formula	symmetry	case	theory	result	experimental value
Cd6Au	R-3	-	HSE06	lowest optical phonon at the zone centre (negative if imaginary) 34.07 cm⁻¹	-
cubic VAu3	Pm-3m	in the VPt3 lattice	r²SCAN+SOC	density of states within about 0.2 eV of the Fermi level 0.701 states/eV per atom; largest spin moment on one atom 2.623 μB; largest orbital moment on one atom, in size 0.051 μB	-
monoclinic Ca2Sb2O7 (calcium pyroantimonate)	P21	-	PBEsol	shear modulus (Hill average) 44.75 GPa; Young's modulus (Hill average) 117.6 GPa; Poisson's ratio (Hill average) 0.314; longitudinal speed of sound in a polycrystal 5.681 km/s; transverse speed of sound in a polycrystal 2.956 km/s; elastic Debye temperature 420.5 K	-
In5GaP6	P3m1	+2% biaxial strain in the (0001) plane, other dimensions held	HSE06@PBE	calculated band gap 1.0 eV	-
tetragonal Ba2OTe	P4/nmm	(001) biaxial strain, ε = -2%	HSE06	onset of strong absorption (10 per μm) 3.694 eV; reflectance at 589 nm 15.59 %; refractive index at 589 nm 2.305; extinction coefficient at 589 nm 0.000; refractive index at 193 nm 1.996; extinction coefficient at 193 nm 1.473	-
orthorhombic MnCu2Pt2Pd4	Imm2	-	r²SCAN	calculated band gap 0.0 eV	-
V4S5Se2Te	P3m1	-	TASK	net magnetic moment 0.3 μB per atom	-
monoclinic CoTeBr	P21/m	-	r²SCAN+rVV10	mean electron effective mass 0.55 electron masses	-
monoclinic InAlTe2	Cm	uniaxially strained by -1.5% along [100]	HSE06	calculated smallest direct gap 1.011 eV; energy relative to the unstrained cell 0.960 meV/atom; uniaxial stress, positive in tension -0.638 GPa	-
tetragonal HgCr2O4 (mercury chromite)	I41/amd	(100) biaxial strain, ε = -3%	r²SCAN	calculated smallest direct gap 1.316 eV	-
face-centered cubic palladium	-	-	EAM (force field)	volume 15 Å³ per atom	volume 14.71 Å³/atom (diffraction)
B2 TaRu	-	at a pressure of 4.5 GPa	LDA (VWN)	density of states within about 0.2 eV of the Fermi level 1.541 states/eV per atom; mean Fermi velocity 3.486 10⁵ m/s	-